DFT results

LiNbO3 in R-3 | HSE06 | computed energy band gap 5.7 eV; vs experiment: LiNbO3 (R3c): optical gap 3.8 eV (single crystal, onset of fundamental absorption, approximate)
AgGe2SbTe4 in R-3m | r²SCAN | cell volume per atom 28 Å³/atom
MnSe in P63mc | HSE06 | computed energy band gap 3.3 eV; vs experiment: MnSe (P63mc): band gap 3.5 eV (nanostructure, optical gap)
MnAlSi in P4/nmm | r²SCAN | mass per unit volume 5.11 g/cm3 | energy above the lowest-energy combination of other phases -51 meV per atom | cohesive energy (E_coh) 4.15 eV per atom
HoMoBS in P63mc | PBE | mass per unit volume 7.96 g/cm3 | energy above the lowest-energy combination of other phases 587 meV per atom | density of states at the Fermi level 0.41 per eV per atom
Th3Pt3Sb4 in I-43d | r2SCAN+rVV10 | cell volume per atom 24 Å³/atom
Li2NiO3 in C2/m, NM calculation | r2SCAN+U | mass per unit volume 4.24 g/cm3
CsRbCr2F6 in I422 | r2SCAN+U | mass per unit volume 4.50 g/cm3
Li2CrMoO4 in Pmc21 | r2SCAN+rVV10 | E_f -2.2 eV per atom
Th2TeSe5 in Pm | r2SCAN+rVV10 | E_f -1.5 eV per atom
TiBe2C2 in P-3m1 | r²SCAN | mass per unit volume 3.67 g/cm3 | energy above the lowest-energy combination of other phases 15 meV per atom | density of states at the Fermi level 0.081 per eV per atom
LaNi3Cu2 in P6/mmm | r²SCAN | E_f -0.2 eV per atom; vs experiment: formation enthalpy -128.3 kJ/mol (298 K)
Pd5HgP in P4/mmm | r²SCAN | mass per unit volume 11.57 g/cm3 | energy above the lowest-energy combination of other phases -32 meV per atom | cohesive energy (E_coh) 3.89 eV per atom | density of states at the Fermi level 0.35 per eV per atom
TlBiCu2O4 in Imm2 | r2SCAN+rVV10 | E_f -0.9 eV per atom
InThF7 in Pmmm | HSE06 | computed energy band gap 7.3 eV
barium tungsten oxide (BaWO4) in I41/amd | PBE | net magnetic moment μ 0.0 Bohr magnetons per atom
Ba2FeO4 in P21/c | r²SCAN | net magnetic moment μ 0.0 Bohr magnetons per atom
magnesium diazide (Mg(N3)2) in Ama2 | r²SCAN | mass per unit volume 1.28 g/cm3 | energy above the lowest-energy combination of other phases 316 meV per atom | cohesive energy (E_coh) 4.26 eV per atom
Cu2Pd4ThO8 in I4/mmm | r²SCAN (remark: the magnetic order is undecided) | net magnetic moment μ 0.1 Bohr magnetons per atom
HfNb4BC4 in R-3m | r²SCAN | computed energy band gap 0.0 eV
SrSbI in P4/nmm | HSE06 | computed energy band gap 0.0 eV
ThMnNiGe2 in I-4m2 | PBE | mass per unit volume 9.18 g/cm3 | energy above the lowest-energy combination of other phases 49 meV per atom | cohesive energy (E_coh) 5.03 eV per atom | density of states at the Fermi level 0.69 per eV per atom
LaGd2Fe in Pnma | PBE | largest local moment 7.06 μB | μ0M 1.53 T | absolute DOS spin polarization at EF 6 %
NaLiY2Te4 in Imma | r²SCAN | net magnetic moment μ 0.0 Bohr magnetons per atom
K2NiPdF6 in Fm-3m | r2SCAN+U | mass per unit volume 4.19 g/cm3 | energy above the lowest-energy combination of other phases -2 meV per atom
cubic tripotassium hexafluoroaluminate | r2SCAN+rVV10 | mass per unit volume 2.80 g/cm3 | energy above the lowest-energy combination of other phases 21 meV per atom | cohesive energy (E_coh) 4.64 eV per atom
rhombohedral LaFeO3 in R-3c | r2SCAN linear response, Monte Carlo | linear-response Néel temperature TN 688 K; vs experiment: LaFeO3 (Pnma): Néel temperature 738 K
LiCoWCl6 in P2 | r2SCAN+U | mass per unit volume 3.66 g/cm3 | energy above the lowest-energy combination of other phases 65 meV per atom
Y4CF6 in P42/nmc | r²SCAN | cell volume per atom 15 Å³/atom
La2SI2 in P-3m1 | PBE | E_f -1.8 eV per atom
LiAgF4 in I4/mcm | r2SCAN+rVV10 | cell volume per atom 11 Å³/atom
CuMnSeI in P4/nmm | r2SCAN+rVV10 | cell volume per atom 25 Å³/atom